Calculated properties

| compound | space group | method | result | lab value |
|---|---|---|---|---|
| monoclinic NiMgO3 | No. 12 | r2SCAN+U | theoretical density 4.53 g/cm³; signed distance to the hull of all other phases (positive above) 152 meV/atom | - |
| hexagonal BiK3 | No. 194 | HSE06 | calculated E_g 0.5 eV | - |
| monoclinic ZrY2CaO6 | No. 4 | r²SCAN | atomic volume 13 Å3/atom | - |
| monoclinic B9O | No. 12 | r²SCAN | atomic volume 7 Å3/atom | - |
| tetragonal CoLiS2 | No. 122 | r²SCAN | formation enthalpy -0.7 eV/atom | - |
| monoclinic BiNdSr2O6 | No. 14 | r²SCAN | atomic volume 16 Å3/atom | volume = 15.40 Å³/atom (diffraction) |
| orthorhombic TaLi3O4 | No. 31 | G0W0 with spin-orbit coupling | calculated E_g 8.0 eV | TaLi3O4 (alloy, Fm-3m): band gap = 4.65 eV |
| rhombohedral MgRbPO4 | No. 148 | r2SCAN+rVV10 | theoretical density 3.41 g/cm³; signed distance to the hull of all other phases (positive above) 8 meV/atom; cohesive energy per atom 5.25 eV/atom | - |